DFT results

rVV10 run on triclinic C6H4ClNO2 (P-1) finished: me* = 1.50 mₑ
rev-vdW-DF2 run on hexagonal zirconium(IV) telluride (ZrTe2) (P6_3mc) finished: B0 = 27 GPa
r²SCAN+D3(BJ) run on monoclinic C9H4IN3S2 (P2_1/c) finished: cell volume per atom = 13.6 Å³ per atom
DFT (PBEsol) run on tetragonal MgMn2B2 (I4/mmm) finished: cell volume per atom = 9.8 Å³ per atom
RPA@r²SCAN run on rhombohedral TlCrF6 (R-3) (remark: doubtful: it includes the strain energy of another functional's geometry) finished: enthalpy of formation = -2.35 eV per atom
MACE-MPA-0 (machine-learned potential) run on tetragonal Rb3NbO8 (I-42m) finished: c44 = 15.18 GPa, Poisson's ratio (Voigt–Reuss–Hill average) = 0.306, vL (polycrystal) = 4.125 km s⁻¹, transverse sound velocity vt of the polycrystalline aggregate = 2.183 km s⁻¹, Debye temperature from elastic constants = 278.6 K
HSE06 hybrid DFT run on tetragonal NiAuCuIn (P4_222) (remark: doubtful: it includes the strain energy of another functional's geometry) finished: enthalpy of formation = -0.12 eV per atom
HSE12 run on monoclinic C7H8Te (P2_1) finished: computed smallest direct gap = 3.939 eV
r²SCAN+rVV10 run on MoRu3Ni2 (Amm2), -2% uniaxial strain along [100] finished: DOS near EF (about ±0.2 eV) = 0.972 states/eV per atom, E_strain = 7.066 meV/atom, applied uniaxial stress (σ > 0 for tension) = -8.713 GPa
PET-MAD-S 1.6+D3(BJ) (machine-learned potential) run on C9H6FeO8 (P-1), at 0.5 GPa finished: wavenumber of the lowest-lying optical phonon at the Brillouin zone centre (negative if imaginary) = 43.19 cm-1
DFT-LDA run on CoNi4Cu3 (Cmm2) finished: DOS near EF (about ±0.2 eV) = 1.183 states/eV per atom, electron spin polarization in an energy window around EF = -65.21 %, max. atomic spin moment ms = 1.493 μB
r2SCAN meta-GGA run on CeBiTe (P4/nmm), -1.5% biaxial strain in the (100) plane finished: computed band gap = 0.00 eV
r2SCAN meta-GGA run on Pb4SnS2Se3 (R-3m) finished: cell volume per atom = 27.9 Å³ per atom
vdW-DF3-opt1 run on trigonal germanium(IV) selenide (GeSe2) (P-3m1) finished: DOS near EF (about ±0.2 eV) = 0.393 states/eV per atom, average Fermi velocity = 3.248 10⁵ m/s, relative energy vs. the P41212 polymorph = 31.05 meV/atom
MACE-MPA-0 (machine-learned potential) run on orthorhombic WPt2Co (Cmcm) finished: wavenumber of the lowest-lying optical phonon at the Brillouin zone centre (negative if imaginary) = 68.57 cm-1
DFT (PBEsol) run on monoclinic Ca5Cd2 (C2/c) finished: volumetric mass density = 3.016 g/cm^3, mean NN distance = 3.239 angstrom, a-axis length = 16.44 angstrom, cell parameter along the b axis = 6.356 angstrom, lattice parameter c = 9.062 angstrom, ∠(a, c) of the conventional cell = 98.40 deg
MS0 run on Co2NiGeSi2 (P4/mmm) finished: DOS near EF (about ±0.2 eV) = 0.334 states/eV per atom, electron spin polarization in an energy window around EF = -23.53 %, max. atomic spin moment ms = 0.794 μB
DFT (PBEsol) run on tetragonal YGa2AlN4 (I-4) (remark: without LO-TO splitting) finished: maximum zone-center phonon frequency (no LO-TO splitting) = 641 cm-1
PBEsol+DMFT run on tetragonal WV2O6 (P4_2/mnm), uniaxial [100] strain of -1.5% finished: computed band gap = 0.68 eV
GW (G₀W₀@r²SCAN) run on inverse perovskite Ba3GeO (Pnma), shear strain of +2.4% between the [001] and [100] directions finished: computed smallest direct gap = 0.652 eV; vs expt.: Ba3GeO (Pnma): optical gap 0.58 eV (at an unstated temperature, by diffuse reflectance, on a polycrystal)
DFT (PBEsol) run on tetragonal La2RhPt3Sn4 (P-4m2) (remark: doubtful) finished: DOS near EF (about ±0.2 eV) = 0.646 states/eV per atom
DFT (PBEsol) run on NaLi2MoO4 (I-42m) finished: computed band gap = 0.15 eV
SevenNet-l3i5 (machine-learned potential) run on rhombohedral cadmium metastannate (CdSnO3) (R32) finished: B0 = 138 GPa; vs expt.: CdSnO3 (phase not stated): bulk modulus 185 GPa
PET-MAD-S 1.6 (machine-learned potential) run on monoclinic Ag2ZnSiS2Te2 (C2) finished: enthalpy of formation = -0.37 eV per atom
GW (G₀W₀@r²SCAN) run on monoclinic C2I4O2Pt2 (C2/c), under 4 GPa pressure finished: computed band gap = 2.58 eV
GLLB-SC run on orthorhombic Ge2SeTe (Pmn2_1), under biaxial strain of +2.4% in the (010) plane finished: computed smallest direct gap = 1.260 eV
DFT (PBEsol) run on orthorhombic MnPt2Al (Cmmm), (010)-plane biaxial strain: +3%, cell clamped out of plane (remark: not the ground state) finished: mean NN distance = 2.720 angstrom, shortest Pt–X distance (X in the first shell) = 2.720 angstrom, maximum first-shell Pt–neighbour separation r_max = 2.928 angstrom
r2SCAN meta-GGA run on HfSn4S8Se2 (P3m1) (remark: doubtful: it includes the strain energy of another functional's geometry) finished: enthalpy of formation = -0.74 eV per atom
DFT (PBEsol) run on orthorhombic Sc2VAsO8 (Amm2), (001)-plane biaxial strain: +2.25%, cell clamped out of plane finished: median of the energy distribution of optical transitions = 6.802 eV, mean in-plane stress σ∥ (positive = tensile) = 4.882 GPa
DFT (PBEsol) run on rhombohedral sodium bismuth disulfide (NaBiS2) (R3m) finished: B0 = 43 GPa
r2SCAN meta-GGA run on La4Ni4Ge2AsP (Imm2), +1.6% uniaxial strain along [010] finished: DOS near EF (about ±0.4 eV) = 0.653 states/eV per atom, E_strain = 1.651 meV/atom, applied uniaxial stress (σ > 0 for tension) = 1.694 GPa
HSE06 hybrid DFT run on tetragonal AgLiZnGeTe4 (I-4) finished: computed smallest direct gap = 0.896 eV